Task: estimate the DFT-PBEsol result for hexagonal Ti4Sn2CP (P-6m2, hexagonal) ((2,2) superlattice).
Answer: mean atomic volume 15.9 Å^3/atom

Q: What does DFT-HSE06 give for LiMgYAg (Pmm2) (2 + 2 superlattice) (remark: doubtful: it relaxed to a cell whose proportions differ from the given one's by over 8%)?
A: The mean atomic volume is 22.0 Å^3/atom.

Task: estimate the DFT-PBEsol result for SrCaCo4Ga4 (P2/c) (2 + 2 superlattice).
Answer: E_f -0.24 eV/atom

Q: What does TPSS give for inverse Heusler Fe2NiGa?
A: The net spin moment is 1.21 μ_B/atom.
In experiments on it, the saturation moment per atom is 1.222 μB (inverse Heusler, Hg2CuTi type, SQUID magnetometry).

Task: estimate the DFT-r2SCAN result for monoclinic ordered Hf0.5Zr0.25Ti0.25Si (Pm, monoclinic).
Answer: average distance from Hf to its 7 nearest neighbors 2.731 Å

Q: What does DFT-r2SCAN give for hexagonal La2AuZnSi2 (P-6m2, hexagonal)?
A: The near-Fermi-level density of states (DOS, window half-width ≈ 0.4 eV) is 0.619 states/eV per atom.

Q: What does AM05 give for trigonal FeNi2 (P-3m1, trigonal)?
A: The calculated Eg is 0.00 eV.

Task: estimate the DFT-HSE06 result for tetragonal LaPdGe2Si (I4mm, tetragonal) (remark: doubtful: it includes the strain energy of another functional's geometry).
Answer: E_f -0.78 eV/atom

Q: What does DFT-HSE06 give for Na2SiO3 (Cmc21)?
A: The density is 2.618 g/cm³, the average nearest-neighbor distance is 1.844 Å, the cell parameter a is 10.54 Å, the cell parameter along the b axis is 6.094 Å, the c-axis lattice parameter is 4.821 Å and the average distance from Si to its 4 nearest neighbors is 1.637 Å.
In the lab, it shows a density of 2.61 g/cm³ (298 K) and a = 10.43, b = 6.02, c = 4.81 Å (diffraction, on the paper's own axes).

Task: estimate the TPSS result for cubic LiLuPdSi (F-43m, cubic).
Answer: electron effective mass m* 0.39 m0

Task: estimate the DFT-HSE06 result for monoclinic Sr2Ag2Pd2ZnGe3 (P2, monoclinic) ((2,2) superlattice).
Answer: E_f -0.51 eV/atom

Q: What does PBEsol+DMFT give for monoclinic ordered ScMnSi0.75Ge0.25 (Pm, monoclinic)?
A: The calculated Eg is 0.00 eV.

Task: estimate the SCAN result for CaNiSnGe2 (I4mm) (remark: doubtful: it includes the strain energy of another functional's geometry).
Answer: E_f -0.44 eV/atom

Task: estimate the DFT-r2SCAN result for monoclinic TiGeO4 (P21, monoclinic) ((2,2) superlattice) (remark: doubtful).
Answer: electron effective mass m* 2.74 m0

Q: What does SCAN give for Hf2Sn (I4/mmm)?
A: The near-Fermi-level density of states (DOS, window half-width ≈ 0.4 eV) is 0.581 states/eV per atom.

Task: estimate the AM05 result for rhombohedral Nb2Cr3Co (R-3m, rhombohedral).
Answer: near-Fermi-level density of states (DOS, window half-width ≈ 0.4 eV) 1.357 states/eV per atom